* tetragonal WSi2 [I4/mmm]: DFT (r2SCAN) volume per atom 13.4 Å3/atom [observed: volume 13.48 Å³/atom (diffraction)]
* LaCu3Ta2Tc2O12 [No. 201]: r2SCAN+U volume per atom 11.3 Å3/atom
* Nd2Co3Ga [No. 166]: DFT (r2SCAN) volume per atom 17.8 Å3/atom
* Ti3WO8 [No. 12]: r2SCAN+rVV10 volume per atom 10.5 Å3/atom
* MnFe7 [No. 229]: DFT (r2SCAN) volume per atom 12.1 Å3/atom
* MoSe [No. 176]: r2SCAN+rVV10 volume per atom 22.7 Å3/atom
* Cu2SiO3(SeO3) [No. 14]: r2SCAN+rVV10 volume per atom 12.1 Å3/atom
* Ba3Ni2O5 [Pmma]: r2SCAN+U volume per atom 17.1 Å3/atom
* Cs2AgNbSe4 [No. 70]: HSEsol volume per atom 34.2 Å3/atom [observed: volume 34.89 Å³/atom (diffraction)]
* Y2Cu5Bi [No. 166]: DFT (r2SCAN) volume per atom 19.1 Å3/atom
* Rh2Si2Se [No. 10]: r2SCAN+rVV10 volume per atom 16.6 Å3/atom
* LaZnSiSb [No. 63]: r2SCAN+rVV10 volume per atom 22.8 Å3/atom